DFT results

GeLiMn$_2$O$_6$ (P1) by r2SCAN+U shifted to the HSE06 gap -> long-wavelength index of refraction 2.30, electronic dielectric constant 5.30, real refractive index (589 nm) 2.49, optical anisotropy Δn in the long-wavelength limit 0.131, birefringence at 589 nm 0.217, absorption threshold for vertical transitions at α = 1 μm⁻¹ 2.27 eV
Sc12Ni5In (Immm) by DFT-r2SCAN -> interband contribution to ε$_2$ at 0.5 eV 52, interband contribution to ε$_2$ at 0.75 eV 40, interband contribution to ε$_2$ at 1 eV 42, interband contribution to ε$_2$ at 1.25 eV 32, interband contribution to ε$_2$ at 1.5 eV 26, interband contribution to ε$_2$ at 2 eV 17
KP$_3$Si$_2$ (C2/c) by DFT-r2SCAN -> average volume per atom 22.6 Å³/atom; vs observed: volume 22.44 Å³/atom (296 K, diffraction)
Ga$_2$In$_5$ (P4/mbm) by DFT-r2SCAN -> unscreened intraband plasma energy 7.62 eV, lowest principal unscreened plasma frequency 7.48 eV, lowest volume plasmon energy E$_p$ 11.62 eV, negative of the ratio of the real to the imaginary part of the permittivity at 633 nm 3.2, solar absorptance of an opaque sample 9 %, T$_{lum}$ (film thickness 10 nm) 14 %
IrNb$_6$Rh (Pm$\bar{3}$) by DFT-r2SCAN -> interband contribution to ε$_2$ at 3 eV 20, interband contribution to ε$_2$ at 5 eV 14
Al$_8$Cu$_4$SiY (I4/mmm) by DFT-r2SCAN -> average volume per atom 16.2 Å³/atom
AlRhRuTa (F$\bar{4}$3m) by DFT-r2SCAN -> electronic density of states at the Fermi level N(E$_F$) 0.60 per eV per atom
GdPt2Si2 (P4/nmm) by DFT-r2SCAN -> ΔH$_f$ -1.15 eV/atom
C$_{10}$H$_8$Br$_2$Cl$_2$CuN$_2$ (P2$_1$/c) by r2SCAN+rVV10 -> average Bader volume of N 12.0 Å³, average Bader volume of H 5.7 Å³, average Bader volume of Cu 11.0 Å³, average Bader volume of C 10.2 Å³, average Bader volume of Br 34.1 Å³, average Bader volume of Cl 29.6 Å³
Ga$_2$InSc$_8$ (Immm) by DFT-r2SCAN -> average volume per atom 22.2 Å³/atom
ordered Cd$_{0.5}$Zn$_{0.5}$Se (Pnma) by r2SCAN+rVV10 shifted to the HSE06 gap -> n$_a$(589 nm) 2.85, real part of the refractive index for E ∥ b at 589 nm 2.99, n$_c$(589 nm) 2.94
La4PtAu3 (Pmm2) by DFT-r2SCAN -> N_5d(E$_F$) of La in states/(eV·La atom) 1.06, N_4f(E$_F$) of La in states/(eV·La atom) 0.11, N_5d(E$_F$) of Pt in states/(eV·Pt atom) 0.11, N_5d(E$_F$) of Au in states/(eV·Au atom) 0.052
Fe$_2$Ge$_2$La$_2$N (C2/m) by DFT-r2SCAN -> nearest-neighbour bond length d(Fe–N) 1.85 Å, nearest-neighbour bond length d(Fe–Ge) 2.45 Å, nearest-neighbour bond length d(La–N) 2.70 Å
CaLaMg$_4$Pt$_2$ (Amm2) by DFT-r2SCAN -> DOS at the Fermi level (SOC included) 0.58 per eV per atom, atomisation energy per atom including spin-orbit effects 3.58 eV/atom
Sr2In7Si (P-4m2) by DFT-r2SCAN -> first-neighbor distance r(In–In) 2.79 Å, nearest-neighbour bond length d(In–Si) 2.85 Å, nearest-neighbour bond length d(Sr–In) 3.69 Å
AlGa$_2$La$_2$ (C2/m) by DFT-r2SCAN -> average Bader volume of La 25.9 Å³, average Bader volume of Ga 28.5 Å³, average Bader volume of Al 17.1 Å³